Simulation summary

| formula | symmetry | system | experimental value | method | calculated bandgap [eV] |
|---|---|---|---|---|---|
| SnGeSe2 | P21/m | - | - | PBE+SOC | 0.54 |
| cubic SrF2 | Fm-3m | under 6 GPa | - | HSE06 hybrid DFT | 9.28 |
| Sn2HfSr3O9 | P4/mmm | - | - | DFT (PBEsol) | 1.96 |
| L11 PtPd | R-3m | -1% biaxial strain in the (0001) plane | - | MS2 | 0.00 |
| CaMg2PBi | P3m1 | - | - | GW (G₀W₀@PBE) | 1.27 |
| Ga2PAs | P3m1 | under +1.5% shear between [11-20] and [1-100] | unstrained Ga2PAs (alloy, F-43m): band gap = 2.0 eV (300 K) | HSE06@PBE | 1.56 |
| 4H-SiC | P63mc | -0.5% biaxial strain in the (10-10) plane | unstrained SiC (4H, P63mc): band gap = 3.26 eV (below 5 K) | HSE06@PBE | 3.17 |
| Al2GaPAs2 | P3m1 | - | - | PBE0@PBE | 2.62 |
| NbZr3Se8 | Pmm2 | on the lattice of NbMo3Se8 | - | PBE+D3(BJ) | 0.00 |
| Zr2SnSrO6 | P4/mmm | - | - | vdW-DF-C09 | 2.79 |
| SbFeO2F2 | C2/c | at 2 GPa | - | HSE03 | 2.04 |
| La2SSe2 | P-6m2 | ε_biax = -2.4% in the (10-10) plane | - | GW (G₀W₀@PBE) | 1.99 |